Computed values

Formula & Space group & Case & Method & Result & observed \\
\hline
Sr2Ca2P2O & I4/mmm, no. 139 & - & r2SCAN & calculated least direct gap 1.51 eV & - \\
MnFeAl & P4/nmm & - & r2SCAN & net magnetic moment 0.00 μB per atom & - \\
Sr2RhO4 & I4/mmm, no. 139 & - & r²SCAN+DMFT at 600 K with no U on the anions, paramagnetic, from the conductivity under 0.5 eV & plasma energy of the conductivity under 0.5 eV by DMFT 2.21 eV & - \\
Mg2GaAsN4 & Pmn21, no. 31 & - & r2SCAN & lattice thermal conductivity along a at 300 K by the Boltzmann equation in r2SCAN 66.56 W/(m K); lattice thermal conductivity along b at 300 K by the Boltzmann equation in r2SCAN 45.75 W/(m K); lattice thermal conductivity along c at 300 K by the Boltzmann equation in r2SCAN 66.19 W/(m K); free path beyond which half of the heat is carried at 300 K by the Boltzmann equation in r2SCAN 286.9 nm; mean lattice thermal conductivity with one isotope of each element at 300 K by the Boltzmann equation in r2SCAN 61.52 W/(m K); share of the heat-carrying phonons' scattering that is by four-phonon collisions at 300 K by the Boltzmann equation in r2SCAN 2.1 % & - \\
Ti3NbC4 & R-3m, no. 166 & - & r²SCAN+rVV10 & shear modulus 208 GPa; Young's modulus 499 GPa & Ti0.75Nb0.25C (alloy, Fm-3m): Young's modulus 497 GPa (nanoindentation) \\
MgIn2GeN4 & I-42m & - & HSE06 & least vertical distance from the electrons' band to the next, near its edge, in HSE06, up to 5 eV 2.55 eV & - \\
Ge2As2Se5 & P-3m1 & - & an optimally tuned hybrid (PBE-based) & tuned share of exact exchange at short range 17.8 %; spread of the Wannier function that it's tuned on 4.49 Å² & - \\
Hf3Zr9O4 & R32 & (01-12) surface & r2SCAN & work function 3.13 eV & - \\